Formula  Space group  System  experiment  Theory  Remark  Result
NbWMo6  Pmmm  uniaxially strained by +3.6% along [100]  -  PBE  -  atomic volume 16 A^3/atom
RuNiSi2  P2_1  uniaxially strained by +1% along [010]  -  r2SCAN  -  atomic volume 12 A^3/atom
Hf4ZrS10  -  sheet, +3% uniaxial strain in its plane, at right angles to a shortest lattice vector  -  HSE06@PBE  -  theoretical smallest direct gap 2.129 eV
Ga3AsBi2  Imm2  -  -  PBEsol  -  atomic volume 28 A^3/atom
zinc-blende GaP  -  -  shear modulus 56.5 GPa, Young's modulus 140 GPa, C11 142 GPa (293 K), C12 62.03 GPa (zinc blende, 300 K), C44 71.43 GPa  r²SCAN+D4  -  Voigt–Reuss–Hill shear modulus 59.25 GPa; Young's modulus (Voigt–Reuss–Hill average) 145.8 GPa; elastic constant C11 144.7 GPa; elastic constant C12 62.72 GPa; elastic constant C44 75.83 GPa
Al2NP  P3m1  at 5 GPa  -  PBE  without LO-TO splitting  maximum zone-center phonon frequency (no LO-TO splitting) 736 1/cm
GaAlNP  R3m  -  -  PBE  without LO-TO splitting  maximum zone-center phonon frequency (no LO-TO splitting) 653 1/cm
AlB5As6  P-6m2  -  -  PBE+D3(BJ)  -  incompressibility 57 GPa
FeB-type TiSi  Pnma  (001)-plane biaxial strain: +1.2%  TiSi (Pnma): a = 6.55, b = 3.64, c = 4.99 Å (published cell of synthetic TiSi, on the paper's own axes); unstrained TiSi (orthorhombic, Pnma): density 4.34 g/cm³ (printed as specific gravity)  r2SCAN  -  lattice parameter along the a axis 6.588 Å; cell length b 3.677 Å; unit cell dimension c 4.963 Å; ρ 4.196 g/cm³; mean nearest-neighbour distance 2.484 Å; shortest Ti–neighbor distance in the first coordination shell 2.563 Å
hexagonal CuSe  -  P63/mmc symmetry prior to optimization  formation enthalpy -39.6 kJ/mol (at 298 K, by calorimetry)  PBE+D3(BJ)  -  formation energy from the elements -0.1 eV/atom
CoMoSi4  Cmmm  -  -  r2SCAN  doubtful  formation energy from the elements -0.1 eV/atom
wurtzite AlN  P63mc  -  band gap 6.2 eV (wurtzite, 298 K)  PBE  -  theoretical band-gap energy 4.2 eV
YNbO4  Cmmm  -  YNbO4 (M fergusonite (monoclinic), C2/c): highest zone-centre phonon 815 cm⁻¹ (powder, Raman-active modes only, Raman spectroscopy)  PBEsol  without LO-TO splitting  maximum zone-center phonon frequency (no LO-TO splitting) 785 1/cm
ordered SnCd0.5Zn0.5O2  P4/mmm  -  -  optB88-vdW  -  atomic volume 15 A^3/atom
KSn2Cl5  I4/mcm  -  -  r2SCAN  -  theoretical smallest direct gap 3.359 eV
Hf2TiMoN4  R3m  +0.75% biaxial strain in the (11-20) plane  -  PET-OMAD-S (machine-learned potential)  -  strain energy per atom 1.393 meV/atom; mean in-plane stress σ∥ (positive = tensile) 2.829 GPa